BaLiZnAl (R3m, No. 160) by SevenNet-0 (machine-learned potential) → E_form -0.24 eV per atom
PtCu6Al (P-6m2), on the lattice of PtCu6In by DFT-r2SCAN (remark: doubtful) → density of electronic states g(E) within roughly 0.2 eV on either side of the Fermi level 0.342 states/eV per atom
Cd2ZnTe3 (Immm, No. 71) by DFT-r2SCAN → atomic volume 26.6 Å3/atom
CuAl2SbSe2 (I-4m2, No. 119) by DFT-r2SCAN → volumetric mass density 4.553 g/cm3, mean NN distance 2.477 angstrom, lattice parameter along the a axis 4.101 angstrom, lattice parameter c 17.23 angstrom, average Sb-site bond length (4 nearest neighbors) 2.611 angstrom
wurtzite MnTe (P63mc), +2% biaxial strain in the (10-10) plane by DFT-PBEsol (remark: not the ground state) → atomic volume 31.1 Å3/atom [lab value: unstrained MnTe (P63/mmc): volume = 25.08 Å³/atom (diffraction)]
Ba2C3 (Pnnm, No. 58) by DFT-HSE06 → E_form -0.06 eV per atom
vanadium digermanide (I4/mmm, No. 139) by DFT (LDA) → density of electronic states g(E) within roughly 0.2 eV on either side of the Fermi level 0.420 states/eV per atom, mean magnitude of the group velocity on the Fermi surface 4.928 10⁵ m/s, Hill shear modulus 117.5 GPa, Hill Young's modulus EH 279.1 GPa, elastic constant C11 238.9 GPa, elastic constant C12 127.0 GPa
Co3Pt2PdNi6 (Pmm2, No. 25) by DFT-PBEsol → volumetric mass density 12.19 g/cm3, mean NN distance 2.502 angstrom, lattice parameter along the a axis 3.584 angstrom, lattice parameter b 3.619 angstrom, lattice parameter c 10.77 angstrom, average Co-site bond length (12 nearest neighbors) 2.544 angstrom
Pt7Co (Fm-3m, No. 225) by DFT-HSE06 (remark: doubtful) → bulk modulus 256 GPa
Hg2CrAl3O8 (R-3m, No. 166) by PBEsol+DMFT → max. long-lived d moment (PM state) 2.983 μ_B, maximum instantaneous local moment of a d shell 3.110 μ_B
BaYCo2O5 (P4/mmm, No. 123), FM ordering by DFT-PBEsol → density of electronic states g(E) within roughly 0.2 eV on either side of the Fermi level 0.722 states/eV per atom, near-EF spin polarization -62.46 %, largest local magnetic moment (spin contribution) 0.682 μ_B
MnIr3Al2 (P4/mmm, No. 123) by DFT-PBEsol (remark: not the ground state; without LO-TO splitting) → highest Γ-point phonon frequency 416 cm-1
In5Ga3Se7S (P3m1, No. 156) by r2SCAN+D3(BJ) → conduction-band effective mass 0.17 m_0
TaNiGa (P-62m), -1% biaxial strain in the (0001) plane by PET-OMat-S (machine-learned potential) → total energy per atom referenced to zero strain 1.534 meV atom⁻¹, average of the two in-plane principal stresses (tension taken as positive) -2.130 GPa
C6Cl2N2S4 (P2_1/c, No. 14), external pressure of 2 GPa by r2SCAN+D3(BJ) → atomic volume 15.0 Å3/atom [lab value: C6Cl2N2S4 (P21/c) at ambient pressure: volume = 16.90 Å³/atom (293 K, diffraction)]
C6H8Cl2N2Pt (P2/c, No. 13) by LAK (remark: doubtful) → harmonic mean of the directional hole effective masses 0.721 m_0
Pb5MgSe3Te3 (P3m1, No. 156) by DFT-r2SCAN → harmonic mean of the directional hole effective masses 0.172 m_0
TiRuNi3Al3 (Amm2, No. 38) by SevenNet-l3i5 (machine-learned potential) → atomic volume 12.9 Å3/atom
Sr2MgMoO6 (P-1) by DFT-r2SCAN (remark: doubtful: it includes the strain energy of another functional's geometry) → E_form -2.95 eV per atom
MgTaPtAu (P4/nmm, No. 129) by PET-OMat-S (machine-learned potential) → atomic volume 17.0 Å3/atom
FeAl6Ge2 (P-62m, No. 189) by DFT-PBEsol (remark: without LO-TO splitting) → highest Γ-point phonon frequency 329 cm-1
krypton (P6_3/mmc, No. 194) by GLLB-SC → computed energy band gap 12.96 eV [lab value: Kr (Fm-3m): band gap = 11.59 eV]
LaRu2AsP (I4mm, No. 107) by DFT-HSE06 → density of electronic states g(E) within roughly 0.2 eV on either side of the Fermi level 0.349 states/eV per atom
BaCu2SiSe4 (I222, No. 23), +0.8% uniaxial strain parallel to [100] by PBEsol+D3 → computed energy band gap 1.01 eV [lab value: unstrained BaCu2SiSe4 (trigonal): band gap = 2.62 eV (single crystal)]
Tl2GeClBr3 (Immm, No. 71) by DFT (LDA) → optical transition energy (median) 4.365 eV
Na2AlH5 (P4/mmm, No. 123) by mBEEF → conduction-band effective mass 0.45 m_0
Ca2Sc3O6 (C2/m, No. 12) by DFT-PBEsol → E_form -3.29 eV per atom
Ba2SiO4 (P21/m) by LAK (remark: doubtful) → harmonic mean of the directional hole effective masses 6.314 m_0
C6H10INO2 (P-1) by r2SCAN+rVV10 → harmonic mean of the directional hole effective masses 3.051 m_0
In2PAs (P4/mmm) by DFT-r2SCAN → density of electronic states g(E) within roughly 0.2 eV on either side of the Fermi level 0.520 states/eV per atom, mean magnitude of the group velocity on the Fermi surface 6.377 10⁵ m/s
wurtzite-derived Zn2PN3, biaxial ε∥ = -1%, (001) plane by DFT-r2SCAN → atomic volume 10.3 Å3/atom
Ga3AlBN5 (R3m) by BEEF-vdW → computed energy band gap 2.32 eV